DFT results

(001)-oriented Ni5GeAs2 surface (space group Immm), 16.8 Å thick layer by r2SCAN+rVV10 → E_surf 1.39 J/m2
Sc2Pd3Sn2 (space group R3m) by r2SCAN → formation energy per atom -0.90 eV/atom
(110)-oriented SrGeF6 surface (space group Fm-3m), 14.9 Å thick layer by PBEsol → EA 3.15 eV
Y4ZnN3 (space group P63/mmc), neutral yttrium monovacancy (6-fold site), 48 atoms per supercell, pure elements as reference by PBEsol → energy of formation 4.95 eV
(100)-oriented InAu7Ge2 surface (space group I4/mmm), 8.7 Å thick layer by optPBE-vdW → average DOS within approximately ±0.2 eV of the Fermi level 0.302 states/eV per atom
Ga2Te2BrI (space group Cm) by r2SCAN+D3(BJ) → calculated widest gap in the density of states around EF 1.228 eV, calculated E_LUMO − E_HOMO 1.228 eV
Ca2Ir2GaSi (space group P4mm), neutral Ir-on-Ca antisite (8-fold site), 24-atom cell, from the pure elements by SevenNet-l3i5 (machine-learned potential) → energy of formation 3.05 eV
TaNb7AsP7 (space group P2), neutral niobium monovacancy (site 5 of 5), 32 atoms per supercell, pure elements as reference by PET-OMat-S (machine-learned potential) → energy of formation 3.85 eV
MnNiSn (space group F-43m) by PBEsol (remark: without LO-TO splitting) → maximum zone-center phonon frequency (no LO-TO splitting) 245 1/cm
VMoCu10 (space group C2/m) by r2SCAN (remark: doubtful) → atomic volume 12.3 Å³ per atom
MgZn7SSe7 (space group Cm), copper substituting for zinc (site 5 of 5), 7.14% Cu substitution by rMS-RPBEl (remark: doubtful: the moment doesn't fit the electron count, so bands are partly filled on this k-mesh) → total magnetization of the cell 0.727 Bohr magnetons, largest atomic spin magnetic moment 0.263 Bohr magnetons
CdZn2Te3 (space group Cmc21), Bi substituting for Te (next to 1 Cd and 3 Zn), 1 in 18 by r2SCAN → cell length a 13.22 angstrom, length of lattice vector b 7.647 angstrom, lattice constant c 7.296 angstrom, doped-site bond distance d_avg, averaged over the 4 nearest neighbours 2.713 angstrom, per-atom volume change ΔV/V0 0.285 %
TiPtS4 (space group P-3m1), rhodium substituting for platinum, on 1 of 6 sublattice sites by rVV10 → substitution energy 0.01 eV
(100)-oriented Ba2Mg6In surface (space group C2/m), 21.2 Å thick layer by r2SCAN → average nearest-neighbor distance 3.102 angstrom, vertical distance between the film's topmost and bottommost nuclei 19.59 angstrom, minimum distance between any two atoms 2.858 angstrom
Ba6PtSb2 (space group P31m) by HISS → average DOS within approximately ±0.4 eV of the Fermi level 0.706 states/eV per atom
TiMo6Al (space group Pm-3), zinc substituting for aluminum, on 1 of 4 sublattice sites by MACE-MPA-0 (machine-learned potential) → substitution energy 0.88 eV
CsRbHgF6 (space group P3m1), neutral fluorine monovacancy (3-fold site), 27 atoms per supercell, pure elements as reference by r2SCAN+D4 (remark: doubtful: the cells may differ in a second way, such as a distortion that only some of them made, so their differences needn't come from the stated change) → energy of formation 0.44 eV
Cu2CdSiS3Se (space group Cm), (010) surface, 15.5 Å film by HISS (remark: doubtful: it includes the strain energy of another functional's geometry) → E_surf 0.55 J/m2
VSi2 (space group P3212), cobalt substituting for silicon, on 1 of 18 sublattice sites by r2SCAN → substitution energy 1.43 eV
LaScCu4 (space group P6/mmm), neutral Sc-on-La antisite, 24-atom cell, from the pure elements by HSE06 (remark: doubtful: it includes the strain energy of another functional's geometry) → energy of formation 0.49 eV
(010)-oriented Ga4AlP4Sb surface (space group Cm), 5.9 Å thick layer by HISS+SOC → IP 5.93 eV
AgNCO (space group P21/m) by r2SCAN+D3(BJ) → cell length a 3.286 angstrom, lattice constant c 5.596 angstrom, density 4.416 g/cm³, average nearest-neighbor distance 1.425 angstrom, interaxial angle β in the conventional cell 92.70 degrees, ⟨dNN⟩ for O 1.194 angstrom; vs lab value: a = 5.474, b = 6.378, c = 3.417 Å (neutron powder diffraction, on the paper's own axes), density = 4 g/cm³ (293 K)
IrZnGa4 (space group I4/mcm), neutral gallium antisite on the iridium site, periodic cell with 24 atoms by r2SCAN → average outward displacement of the defect's nearest neighbors 0.105 angstrom, maximum displacement of a host atom from its unrelaxed position 0.142 angstrom
BaAu3Ge (space group I4mm), (100) surface, 11.9 Å film by v2-sregTM → vacuum work function 3.79 eV